DFT results

ZrSi2 in Cmcm, No. 63, with b the longest axis and c the shortest / r2SCAN / unit-cell parameter b: 14.868 Å; vs experiment: a = 3.72, b = 14.76, c = 3.67 Å (diffraction, on the paper's own axes)